DFT results

[BLYP+D3(BJ)] zinc-blende ZnSe(110) surface, 12.0 Å film: electron affinity = 3.73 eV; vs experiment: electron affinity = 4.12 eV ((110) face, photoemission ionisation energy minus band gap)
[r2SCAN+D3(BJ)] Tl2O in R-3m, sheet, 2 layers: electron affinity = 3.79 eV
[DFT-PBEsol] Hg5SSe2Te2(11-20) surface in R3m, no. 160, 8.8 Å film: electron affinity = 4.54 eV
[DFT-PBEsol] TiGeO4 in P-421m, (001) surface, 11.8 Å film: electron affinity = 4.35 eV
[PBEsol+D3(BJ)] BiSbTe3 in R3m, no. 160, two-dimensional crystal, 2 layers (remark: doubtful): electron affinity = 4.50 eV
[DFT-PBE] cesium monoxide, (11-20)-oriented film, about 8 Å thick: electron affinity = 1.43 eV
[DFT-PBE] WMoO4 in Cm, no. 8, two-dimensional crystal, 5 layers: electron affinity = 5.49 eV
[RPBE+D3] MgZnSSe(11-20) surface in P3m1, no. 156, 10.1 Å film: electron affinity = 3.42 eV